PBE+D3(BJ) predicts that CsCl-type AgZn has a DOS near EF (about ±0.2 eV) of 0.241 states/eV per atom and a mean carrier speed at the Fermi energy of 14.12 10⁵ m/s. PBEsol predicts that La2FeAlO6 [R-3] (+1.6% biaxial strain parallel to (0001)) (remark: doubtful: the cells may be in different spin or electronic states, so their differences needn't come from the stated change) has a DOS near EF (about ±0.2 eV) of 0.780 states/eV per atom, a spin polarization around the Fermi energy of -28.86 %, a largest local magnetic moment (spin contribution) of 2.490 Bohr magnetons, a ΔE vs. the undeformed cell of 33.28 meV atom⁻¹ and an avg. in-plane stress (+ = tension) of 1.697 GPa. PBEsol gives SmFe2Pb2 [I4/mmm] a DOS near EF (about ±0.2 eV) of 2.436 states/eV per atom, a spin polarization around the Fermi energy of 71.73 % and a largest local magnetic moment (spin contribution) of 5.468 Bohr magnetons. LDA gives Ga2NP [P3m1] a DOS near EF (about ±0.2 eV) of 0.091 states/eV per atom. PBEsol predicts that Ni2In3 [P-3m1] ((11-20)-plane biaxial strain: +1.5%, cell clamped out of plane) has a DOS near EF (about ±0.2 eV) of 0.336 states/eV per atom and an avg. in-plane stress (+ = tension) of 3.630 GPa. In the lab, RhAl (Pm-3m) at ambient pressure shows a melting point of 2333 K (phase-diagram study by thermal analysis). PBEsol gives B2 RhAl (external pressure of 2.5 GPa) a DOS near EF (about ±0.2 eV) of 0.259 states/eV per atom, a mean carrier speed at the Fermi energy of 5.837 10⁵ m/s and a melting point of 2780 K. PBE gives Pt3Zn3Ge2 [Pm] (-1.6% biaxial strain parallel to (001)) a DOS near EF (about ±0.2 eV) of 0.308 states/eV per atom. PBE+D4 predicts that Hg3Zn [Pm-3m] has a DOS near EF (about ±0.2 eV) of 0.337 states/eV per atom.